Computed values

When PtSi [Pmmn] (at 8 GPa) is calculated with DFT (PBE), the volume per atom is 14.3 Å3/atom. In the lab, PtSi (Pnma) at ambient pressure shows a volume of 14.95 Å³/atom (diffraction).
When diamond-cubic Ge [No. 227] is calculated with GFN1-xTB (tight binding), the isotropic shear modulus μ (Hill approximation) is 33.76 GPa, the Hill-averaged Young's modulus is 87.15 GPa, the second-order elastic constant C11 is 104.9 GPa, the second-order elastic constant C12 is 51.71 GPa, the second-order elastic constant C44 is 39.59 GPa and the Poisson's ratio νH in the Hill approximation is 0.291. As measured, Ge (Fd-3m) has a shear modulus of 54.5 GPa (isotropic aggregate from single-crystal elastic constants), a Young's modulus of 132 GPa, a C11 of 129 GPa (diamond), a C12 of 47.7 GPa (diamond, single crystal), a C44 of 67.2 GPa (single crystal) and a Poisson's ratio of 0.207 (isotropic average of measured elastic constants).
We ran DFT (PBEsol) on WS3 [No. 14] and found that its electron band mass is 0.39 m_e.
When LuTaO4 [No. 115] is calculated with PET-OMAD-S (machine-learned potential), the volume per atom is 11.1 Å3/atom. As measured, LuTaO4 (P2/c) has a volume of 11.92 Å³/atom (diffraction).